First-principles data

According to rev-vdW-DF2, SnTi₂Te₆ [P3̄1m, trigonal] has a calculated electronic band gap of 0.00 eV.
At the WC level, ordered Cs₀.₅K₀.₂₅Rb₀.₂₅AuSe [Imm2, orthorhombic] shows a calculated electronic band gap of 1.65 eV.
At the DFT-HSE06 level, ordered Zn₀.₅Cd₀.₅O [P4/mmm, tetragonal] (+3.6% uniaxial strain along [001]) (remark: doubtful) shows a calculated electronic band gap of 0.81 eV.
At the HSE12 level, TiIrRhPb [I4̄m2, tetragonal] shows a calculated electronic band gap of 0.00 eV.
At the DFT-r2SCAN level, ordered Sc₃ZnAl₁.₅In₀.₅ [I4mm, tetragonal] shows a calculated electronic band gap of 0.00 eV.
According to HSE12s, Ga4NPAs2 [P-42m] (remark: doubtful) has a calculated electronic band gap of 0.44 eV.
At the DFT-HSE06 level, ordered CuBS₀.₅TeSe₀.₅ [C2, monoclinic] shows a calculated electronic band gap of 1.75 eV.
According to r2SCAN+D4, Cs₂SrF₄ [I4/mmm, tetragonal] (at 1 GPa) has a calculated electronic band gap of 6.62 eV.
At the vdW-DF-C09 level, rutile stannic oxide (+1.5% shear strain between [100] and [001]) shows a calculated electronic band gap of 0.24 eV. When unstrained SnO2 (tetragonal, P42/mnm) is measured, the band gap is 3.6 eV.
At the DFT-PBEsol level, SrZnC2O6 [R-3] shows a calculated electronic band gap of 3.93 eV.
At the DFT-HSE06 level, HfAgZn₂ [Fm3̄m, cubic] shows a calculated electronic band gap of 0.00 eV.
According to HISS, ordered K₀.₅Li₀.₅CuBr₂ [I222, orthorhombic] has a calculated electronic band gap of 4.04 eV.
At the LC-ωPBE level, Sr₂ScSbO₆ [R3̄, rhombohedral] shows a calculated electronic band gap of 11.74 eV.
At the HISS level, InSnSb₂ [Cmmm, orthorhombic] shows a calculated electronic band gap of 0.00 eV.
At the DFT-r2SCAN level, alpha-dimagnesium tricarbide (-1.2% biaxial strain in the (001) plane) shows a calculated electronic band gap of 2.13 eV.
At the HISS level, ZrAuAl₅ [P4/mmm, tetragonal] shows a calculated electronic band gap of 0.00 eV.
At the evGW0@r2SCAN level, ordered In₀.₅Ga₀.₂₅Al₀.₂₅Sb [Pm, monoclinic] shows a calculated electronic band gap of 0.56 eV.
According to DFT-HSE06, SrAg2Se2 [P-3m1] (on the lattice of SrAg2S2) has a calculated electronic band gap of 1.66 eV.
According to r2SCAN+SOC, CsZnBiF₆ [P312, trigonal] has a calculated electronic band gap of 4.39 eV.
At the revTPSS level, LaRhGe [I4₁md, tetragonal] shows a calculated electronic band gap of 0.00 eV.
According to DFT-HSE06, Mo₂Si [I4/mcm, tetragonal] has a calculated electronic band gap of 0.00 eV.
At the RS-DDH level, MgZn4S3Te2 [Imm2] shows a calculated electronic band gap of 2.11 eV.
According to DFT (LDA), Hf₂Ge [I4/mcm, tetragonal] (+1.5% shear strain between [001] and [110]) has a calculated electronic band gap of 0.00 eV. Experiment gives unstrained Hf2Ge (I4/mcm) a band gap of 0 eV (metallic, no gap).
According to HISS, CoNiZn₂ [P4/mmm, tetragonal] has a calculated electronic band gap of 0.00 eV.